DFT results

Sr4Bi3Br (Pm-3m); r2SCAN+rVV10, for the best-conducting or the mean polarisation (remark: above a zero of ε1 at 0.48 eV that is too damped to count); lowest plasmon energy ħω_p (highest-conductivity or averaged polarization): 1.64 eV
Ba2VN3 (Cmce); G0W0 with spin-orbit coupling; computed energy band gap: 2.57 eV
CaNiO2 (R-3m); r2SCAN+U; average volume per atom: 11.1 Å³/atom
SbAsSe3 (C2); HSE06; computed energy band gap: 1.19 eV
ordered NaW0.5Mo0.5O3 (Fm-3m); r2SCAN, from the optical spectrum; Drude plasma energy ħω_p: 5.10 eV
BaWNF5 (Cm); HSE06; computed minimum vertical gap between the valence and conduction bands: 4.83 eV; computed band gap with SOC: 4.71 eV; density: 5.69 g cm⁻³; decomposition energy (negative if stable): 50 meV atom⁻¹
4H-GaP (P63mc); r²SCAN; formation enthalpy: -0.52 eV atom⁻¹; vs observed: GaP (F-43m): formation enthalpy = -103.2 kJ/mol, or -0.5348 eV/atom (298 K, tin solution calorimetry)
SrPb2Zn3W2O12 (I4_1/acd); r2SCAN+U; average volume per atom: 13.3 Å³/atom
Zr10Rh9CuSn2Bi8 (P-4); r²SCAN; average volume per atom: 21.7 Å³/atom
Hf4CN3 (P4/mmm); r²SCAN; computed energy band gap: 0.00 eV
KNaGa2BiSb7 (Pmn2_1), temperature: 600, bands: hse06, carriers: electrons, doping: 19; r2SCAN's bands fitted to HSE06's (with spin-orbit coupling); band-gap energy of the bands employed, from HSE06 with spin-orbit coupling (SOC): 0.62 eV
12H-Al5SiO2N5 (P6_3mc); GW (G0W0@r2SCAN); computed energy band gap: 4.34 eV